{"formula": "2H β-CuCNS", "case": "cadmium replacing copper, 1 in every 8 substituted", "xc": "r2SCAN meta-GGA", "cell length a [angstrom]": 3.863, "cell parameter along the c axis [angstrom]": 11.05, "average distance from the dopant site to its nearest neighbor [angstrom]": 2.253, "per-atom volume change ΔV/V0 [%]": 5.477}
{"formula": "Al2MgO4 spinel", "xc": "r2SCAN meta-GGA", "average volume per atom [A^3/atom]": 9.4, "expt.": "volume 9.87 Å³/atom (diffraction)"}
{"formula": "TcTl2F6", "sg": "P-3m1", "case": "lead replacing thallium, 1 in every 6 substituted", "xc": "LAK", "remark": "doubtful: the average over energy may be far from the value at the Fermi level itself, and can even change the other way", "density of electronic states g(E) within roughly 0.4 eV on either side of the Fermi level [states/eV per atom]": 0.914}
{"formula": "Ca4Pb6As6O24BrCl", "sg": "P-3", "xc": "MS0", "electron effective mass [m_e]": 0.98}